Calculated properties

With GGA-PBEsol, we obtain for rhombohedral GaInPSb in R3m (uniaxial strain ε = -1.6% along [0001]) a lowest optical phonon at the zone centre (negative if imaginary) of 43.52 cm⁻¹. Calculations on orthorhombic TaNbO5 in Pmc21 with rSCAN (remark: doubtful: it includes the strain energy of another functional's geometry) yield an energy of formation of -2.92 eV per atom. With PET-OMAD-S (machine-learned potential), we obtain for tetragonal AgY2Ge2 in P4/mbm (biaxial ε∥ = -1%, (100) plane) a volume of 20.8 Å³ per atom. Calculations on tetragonal Li7MnAs4 in P-42m with GGA-PBEsol yield a density of states within about 0.4 eV of the Fermi level of 0.257 states/eV per atom, a spin polarisation near the Fermi level of 72.35 % and a largest spin moment on one atom of 2.282 μB. Calculations on L-SbOF in Pnma with PBE+D3(BJ) yield a theoretical band gap of 3.21 eV. With GGA-PBE, we obtain for rock salt ZrN a density of states within about 0.2 eV of the Fermi level of 0.325 states/eV per atom and a mean Fermi velocity of 10.37 10⁵ m/s. With MACE-MPA-0 (machine-learned potential), we obtain for CoNi2B3 in C2/m an energy of formation of -0.28 eV per atom. With MACE-MPA-0 (machine-learned potential), we obtain for zinc blende GaAs in F-43m ((001) in-plane biaxial strain of -3%, no out-of-plane cell relaxation) an energy relative to the unstrained cell of 21.27 meV/atom and a mean in-plane stress, positive in tension of -5.156 GPa. With GGA-PBE, we obtain for rhombohedral CdHgSSe in R3m (4 GPa) a lowest optical phonon at the zone centre (negative if imaginary) of 18.56 cm⁻¹. Calculations on CdI2-type MgI2 (biaxial ε∥ = -1%, (0001) plane) with CHGNet 0.3.0+D3(BJ) (machine-learned potential) yield a volume of 32.8 Å³ per atom. Measurements on unstrained MgI2 (P-3m1) find a volume of 34.18 Å³/atom (150 K, diffraction). Calculations on monoclinic Ni2Cu5 in C2/m ((001) in-plane biaxial strain of +3.6%, no out-of-plane cell relaxation) with GGA-PBEsol yield a mean in-plane stress, positive in tension of 12.23 GPa. Calculations on CaCo4O8 in R-3m (+1% uniaxial strain along [0001]) with GGA-PBE yield a net moment of 0.15 μB per atom. Calculations on 3R-CuScO2 (6 GPa) with GGA-PBEsol yield a density of states within about 0.2 eV of the Fermi level of 1.053 states/eV per atom and a mean Fermi velocity of 1.657 10⁵ m/s. With rev-vdW-DF2, we obtain for 2H-SiC (uniaxial strain ε = -0.75% along [11-20]) a hole mass (harmonic mean over directions) of 0.702 m_e, an energy relative to the unstrained cell of 0.887 meV/atom and a uniaxial stress, positive in tension of -3.637 GPa. As measured, unstrained SiC (alpha, wurtzite, P63mc) has a hole mass of 1 m_e (300 K). With GLLB-SC, we obtain for trigonal ZrSiC2 in P3m1 a theoretical smallest direct gap of 1.566 eV. Calculations on HfZr3C2N2 in Cm with TPSS yield a density of states within about 0.2 eV of the Fermi level of 0.253 states/eV per atom. With HSE03, we obtain for an isolated sheet of PbMnCl2I2 (+4.8% in-plane biaxial strain) an ionization potential of 6.85 eV. With DFT-LDA, we obtain for rhombohedral ZrRuSiN in R3m a lowest optical phonon at the zone centre (negative if imaginary) of 107.4 cm⁻¹. Calculations on 2H-WSSe (biaxial ε∥ = -2%, (0001) plane) with PBE+D3(BJ) (remark: without LO-TO splitting) yield a top optical phonon of 424 cm⁻¹. Experimentally, WSSe (Janus 2H-type monolayer, P3m1) has a highest zone-centre phonon of 423 cm⁻¹ (monolayer, 10 K, Raman). Calculations on monoclinic TaPO in P21/c with MACE-MPA-0 (machine-learned potential) yield a lowest optical phonon at the zone centre (negative if imaginary) of 32.01 cm⁻¹. With MACE-MPA-0 (machine-learned potential), we obtain for rhombohedral CoPd in R-3m an energy relative to the P-6m2 structure of -2.07 meV/atom. Calculations on orthorhombic GeS in Pnma with r²SCAN+rVV10 yield a lattice constant a of 10.61 Å, a lattice constant b of 3.608 Å, a lattice constant c of 4.425 Å, a density of 4.107 g/cm³ and a mean distance to the nearest neighbour of 2.424 Å. In the lab, it shows a = 10.494, b = 3.642, c = 4.305 Å (orthorhombic layered, single crystal, 300 K, single-crystal XRD, on the paper's own axes) and a density of 4.2 g/cm³ (orthorhombic, B16 type). With PET-OMat-S (machine-learned potential), we obtain for orthorhombic MoMnB4 in Pmmm a shear modulus (Hill average) of 133.1 GPa, a Young's modulus (Hill average) of 339.3 GPa and a highest zone-centre vibration of the computed cell of 903.4 cm⁻¹. With GGA-PBEsol, we obtain for hexagonal NiHI in P63/mmc an energy of formation of -0.01 eV per atom.